Simulation summary

## ZrSnAs2I2 (P2/m), +3% biaxial strain in the (100) plane, other dimensions held
PBE+D3(BJ) results
computed band gap: 0.00 eV

## SnGe2O6 (C2), C2 order with 33% unlike pairs
HSE06 results
computed band gap: 4.33 eV

## ScIn4GaN6 (P3m1), +0.5% biaxial strain in the (0001) plane
LDA results
lattice constant a: 3.471 Å
lattice constant c: 16.45 Å
density: 6.368 g/cm³
mean distance to the nearest neighbour: 2.074 Å
shortest distance from In to its first shell of neighbours: 2.123 Å
longest distance from In to its first shell of neighbours: 2.172 Å

## LuAg₂RuO₄ (C2/m)
SevenNet-0 (machine-learned potential) results
bulk modulus: 125 GPa

## TiGeO₄ (P-4m2)
rigid-ion Morse (force field) results
volume: 11.0 Å³/atom

## BaAl2TiO6 (R32)
PBE results
lowest optical phonon at the zone centre (negative if imaginary): -312.3 cm⁻¹

## orthorhombic tridymite (SiO2) (C2221)
PBEsol results
volume: 15.4 Å³/atom
observed: volume 15.08 Å³/atom (diffraction)

## In₂Ga₂AsSb₃ (Pmm2)
PET-OMat-S (machine-learned potential) results
lowest optical phonon at the zone centre (negative if imaginary): 36.90 cm⁻¹

## CuPt-ordered Ga₂PAs
GFN1-xTB (tight binding) results
remark: without LO-TO splitting
highest zone-center phonon: 303 cm-1

## NaCuSe (P4/nmm), +2.4% strain along [110], no Poisson relaxation
PBEsol results
remark: doubtful
uniaxial stress, positive in tension: 1.557 GPa

## NaCoGeO₄ (P6₂22)
r2SCAN results
largest spin moment on one atom: 3.010 μB

## ErNi2Si2 (I4/mmm), +3% biaxial strain in the (100) plane, other dimensions held
CHGNet 0.3.0 (machine-learned potential) results
energy relative to the unstrained cell: 22.25 meV/atom
mean in-plane stress, positive in tension: 7.132 GPa

## NaTlO (P63mc), +1% biaxial strain in the (0001) plane
PBEsol results
lattice constant a: 3.502 Å
lattice constant c: 11.38 Å
density: 6.690 g/cm³
mean distance to the nearest neighbour: 2.359 Å
shortest distance from Tl to its first shell of neighbours: 2.464 Å
longest distance from Tl to its first shell of neighbours: 2.464 Å

## TaV2N3 (P-6m2)
r2SCAN results
computed band gap: 0.00 eV

## Ca₂RuNbO₆ (P4/mmm)
PBE results
remark: doubtful
spin polarisation near the Fermi level: -48.52 %

## CdHgPb₃Se₅ (Imm2)
PBE results
density: 6.069 g/cm³
mean distance to the nearest neighbour: 2.825 Å
lattice constant a: 4.630 Å
lattice constant b: 4.633 Å
lattice constant c: 33.92 Å
mean distance from the Pb site to its 4 nearest neighbours: 2.973 Å

## Cr2PI (Pmn21), -1% uniaxial strain along [001]
LDA results
magnetic moment: 0.00 μB/atom

## VH (Fm-3m), fixed NiH cell
revPBE results
remark: without LO-TO splitting
highest zone-center phonon: 1295 cm-1

## Sr₂TiSnO₆ (Fm-3m)
PBEsol results
remark: doubtful
hole mass (harmonic mean over directions): 1.091 m_e

## InNbO4 (P21/c)
PBE results
formation energy: -2.10 eV/atom

## SrFe₂TiO₆ (R32)
rigid-ion Morse (force field) results
lowest optical phonon at the zone centre (negative if imaginary): -217.6 cm⁻¹

## Nb₂SSe₂Te (P3m1), fixed Mo₂SSe₂Te cell
LAK results
density of states within about 0.2 eV of the Fermi level: 1.213 states/eV per atom

## cubic SrTiO3 (Pm-3m), at 6 GPa
PBEsol results
remark: doubtful
static dielectric constant: 362.7
observed: SrTiO3 (cubic, Pm-3m) at ambient pressure: static permittivity 310

## CoAg₄ (P-1)
PBEsol results
formation energy: 0.28 eV/atom